Calculated properties

beta-MgMoO4 (space group C2/m, #12) by GW (G0W0 from r²SCAN) => computed electronic band gap 6.5 eV; vs experiment: band gap 4.97 eV (single crystal, optical absorption edge)
trigonal Cl6 Cu1 K1 Tc1 (space group P-31c, #163) by DFT-HSE06 => computed electronic band gap 1.3 eV
Mg3ZrTi2N6 (space group C2/m) by DFT-HSE06 => computed electronic band gap 1.5 eV
ZnCoF6 (space group P-31c) by DFT-HSE06 => computed electronic band gap 3.6 eV
orthorhombic Ag1 O6 Pd1 Pt2 (space group Cmmm, #65) by DFT-HSE06 => computed electronic band gap 0.0 eV
monoclinic La2 N7 P3 (space group C2/c, #15) by DFT-HSE06 => computed electronic band gap 4.0 eV
hexagonal K1 N1 O3 Si2 (space group P6322, #182) by DFT-r2SCAN => computed electronic band gap 4.6 eV
cubic Co3 N1 Ni1 (space group Pm-3m, #221) by DFT-HSE06 => computed electronic band gap 0.0 eV